{"formula": "B2 NiMn", "sg": "Pm-3m", "case": "In substituting for Ni, 1 in 16", "xc": "r2SCAN meta-GGA", "lattice constant a [Å]": 2.949, "mean distance from the doped site to its 8 nearest neighbours [Å]": 2.656, "change in volume per atom [%]": 3.026}
{"formula": "RuCo₄Ni₃", "sg": "#25", "case": "(110) face, 10.1 Å thick film", "xc": "HSE06 hybrid DFT", "calculated band gap [eV]": 0.0}
{"formula": "MgCu₂SiS₄", "sg": "#31", "case": "Ge substitutional on Mg (Ge_{Mg}), substitution level 1/4", "xc": "LMBJ", "calculated widest gap near the Fermi level [eV]": 2.134, "calculated gap between filled and empty levels [eV]": 2.134, "measured": "undoped MgCu2SiS4 (Pmn21): band gap = 3.2 eV (powder, UV/Vis/NIR diffuse reflectance)"}
{"formula": "Co₄Ni₃Pt₃", "sg": "#65", "xc": "r2SCAN meta-GGA", "density of states within about 0.4 eV of the Fermi level [states/eV per atom]": 0.822, "spin polarisation near the Fermi level [%]": -64.04, "shear modulus (Hill average) [GPa]": 87.76, "Young's modulus (Hill average) [GPa]": 233.1, "largest spin moment on one atom [μB]": 2.098, "energy of mixing from Co2Pt3 and Co2Ni3 in the I4/mmm structure [meV/atom]": -28.58}
{"formula": "LaSc₂Ga₄", "sg": "#71", "xc": "PET-MAD-S 1.6 (machine-learned potential)", "volume [Å³/atom]": 22}
{"formula": "Mg7Ga4", "sg": "P-6m2", "case": "Si substituting for Ga (11-fold site), 1 in 12", "xc": "r²SCAN+SOC", "density of states within about 0.4 eV of the Fermi level [states/eV per atom]": 0.277}
{"formula": "In₁₀N₂AsP₃Sb₄", "sg": "#6", "xc": "GGA-PBEsol", "volume [Å³/atom]": 27}
{"formula": "AgCuSb", "sg": "#129", "xc": "r²SCAN+SOC", "density of states within about 0.2 eV of the Fermi level [states/eV per atom]": 0.326}